uranium oxide UO₃ (No. 2)
functional: hybrid DFT (HSE06)
calculated band gap: 3.7 eV
observed: UO3 (phase not stated): band gap 2.3 eV

Li₂GeS₃ (No. 36)
functional: DFT (r2SCAN)
D_calc: 2.47 g/cc
signed distance to the hull of all other phases (positive above): -20 meV per atom
atomization energy per atom: 3.68 eV atom⁻¹

TlNa₂BO₃ (No. 11)
functional: DFT (r2SCAN)
D_calc: 5.41 g/cc
atomization energy per atom: 4.61 eV atom⁻¹

CaIrInH6 (F-43m)
functional: DFT (r2SCAN)
cell volume per atom: 12 Å3/atom

K2BeCrF6 (I4/mmm)
functional: r²SCAN+U
formation energy: -3.0 eV atom⁻¹

Ag₃BO₃-II
functional: hybrid DFT (HSE06)
calculated band gap: 1.8 eV

thallium titanium sulfide Tl₂TiS₂ (No. 164)
functional: r²SCAN+rVV10
cell volume per atom: 22 Å3/atom

CaIn2Te4 (Cccm), temperature: 300
functional: Boltzmann equation in PET-MAD, on a structure that the potential relaxed and DFT didn't
off-diagonal share of the lattice thermal conductivity at room temperature in an MLIP-based BTE calculation: 20 %
MLIP-BTE ratio of four-phonon to total scattering for heat-conducting modes at room temperature: 11 %
κ-weighted median phonon MFP (MLIP, BTE, 300 K): 7.1 nm

ordered CuSe₀.₅S₀.₅ (No. 156)
functional: DFT (r2SCAN)
D_calc: 5.10 g/cc
atomization energy per atom: 3.46 eV atom⁻¹
N(EF): 0.962 per eV per atom

Li2SiF6 (P-31m), no spin
functional: DFT (r2SCAN)
formation energy: -3.4 eV atom⁻¹
observed: Li2SiF6 (P321): formation enthalpy -704.4 kcal/mol (298 K)

SiH (No. 62)
functional: DFT (r2SCAN)
cell volume per atom: 15 Å3/atom
observed: SiH (P-3m1): volume 17.15 Å³/atom (diffraction)

zinc-blende BePo
functional: DD-RSH-CAM with spin-orbit coupling
calculated band gap: 1.6 eV

cesium mercury oxide Cs₂HgO₂ (No. 139)
functional: DFT (r2SCAN)
lightest principal electron mass: 0.55 m_0
heaviest principal electron mass: 1.65 m_0
electron density-of-states effective mass: 2.98 m_0
energy of the next band above the CBM at the same k-point, relative to the CBM: 1.70 eV
closest approach in energy of the next band to the lowest conduction band in the vicinity of the CBM: 1.35 eV
lowest hole effective mass in any crystal direction: 1.90 m_0

K2ZrP2 (Ibam)
functional: r²SCAN+rVV10
formation energy: -0.8 eV atom⁻¹

SrCa2Pt (Cmcm)
functional: DFT (r2SCAN)
formation energy: -0.6 eV atom⁻¹

Ca₃NiPd intermetallic (No. 12)
functional: DFT (r2SCAN)
D_calc: 3.72 g/cc
signed distance to the hull of all other phases (positive above): 42 meV per atom
atomization energy per atom: 3.33 eV atom⁻¹
N(EF): 0.45 per eV per atom